Cu2IrO5 (copper iridium oxide) (space group Cmmm) / r²SCAN (remark: the magnetic order is undecided) / largest atomic magnetic moment 0.56 μB / volume magnetization μ0M 0.00 T / absolute value of the spin polarization at EF 0.00 % / energetic preference for ferromagnetism over the lowest-lying alternative ordering -1 meV per magnetic atom
FePO4 (space group Pbca) / r2SCAN+U / largest atomic magnetic moment 3.85 μB / volume magnetization μ0M 0.00 T / energetic preference for ferromagnetism over the lowest-lying alternative ordering -17 meV per magnetic atom [experiment: FePO4 (Pnma): ordered moment 4.15 μB (for Fe, at 2 K, by neutron diffraction, on a powder)]
Ag2HgGeTe4 (space group I-42m) / r2SCAN+D4 / incompressibility 45 GPa
CaMnN2 (calcium manganese nitride) (space group Fdd2) / r²SCAN / net spin moment 0.75 μ_B/atom
Ca2PtHgAs2 (calcium platinum mercury arsenide) (space group Pmmn) / r2SCAN with spin-orbit coupling / signed inversion gap at the r2SCAN level (positive if normal, negative if inverted) -0.22 eV
CaMnHf2Se6 (calcium manganese hafnium selenide) (space group R3) / r²SCAN / calculated VBM–CBM gap 1.81 eV
ScCrF5 (space group P21/m) / r2SCAN+U / volumetric mass density 3.06 g/cm^3 / energy above the convex hull of competing phases 25 meV per atom
CaCoCrWSe6 (space group P-1) / r²SCAN / V/N 21.9 A^3/atom
CuNi4O5 (space group C2/m), (10-2) surface / r2SCAN+U / ionization potential (IP) 4.88 eV
SrScCoRuAg (space group P1) / r²SCAN / E_form -0.28 eV per atom
Cs2IF (space group P4/nmm) / r²SCAN / V/N 42.4 A^3/atom
Ca-Mg-Bi compound CaMg5Bi3 (space group Amm2) / r²SCAN / V/N 27.1 A^3/atom
BaNi2HfO6 (barium nickel hafnium oxide) (space group Pmm2) / r2SCAN+U / E_form -2.30 eV per atom
Li27Mg6Mn5N22 (lithium magnesium manganese nitride) (space group P1) / r2SCANh / volumetric mass density 2.55 g/cm^3 / energy above the convex hull of competing phases 55 meV per atom
TlAlTe2 (thallium aluminum telluride) (space group I-42d) / r²SCAN / V/N 35.0 A^3/atom
CoPd2Au6Zn9 (space group P-31m) / r²SCAN / V/N 14.9 A^3/atom
W-Mo-Mn compound WMoMn2 (space group Fm-3m) / r²SCAN / volumetric mass density 11.55 g/cm^3 / energy above the convex hull of competing phases 259 meV per atom / cohesive energy Ec 4.76 eV per atom / Fermi-level density of states 0.99 per eV per atom
W3N5 (tungsten nitride) (space group Cmcm) / r²SCAN / net spin moment 0.00 μ_B/atom
ZnBe4Te5 (zinc beryllium telluride) (space group P4_2/mmc) / r2SCAN+rVV10 / calculated VBM–CBM gap 1.10 eV
Mn-Ir-Ga compound MnIrGa (space group I-4m2) / r²SCAN / V/N 16.9 A^3/atom
BiTa7O19 (bismuth tantalum oxide) (space group P-6c2) / r2SCANh / V/N 12.4 A^3/atom [experiment: volume 12.43 Å³/atom (diffraction)]
Al3O4 (space group P63/mmc) / r²SCAN / V/N 10.5 A^3/atom
Ni2BO4 (space group Pnma) / r2SCAN+U / net spin moment 0.43 μ_B/atom
Fe2W2O9 (iron tungsten oxide) (space group Cmc2_1) / r2SCAN+U / volumetric mass density 5.56 g/cm^3 / energy above the convex hull of competing phases 75 meV per atom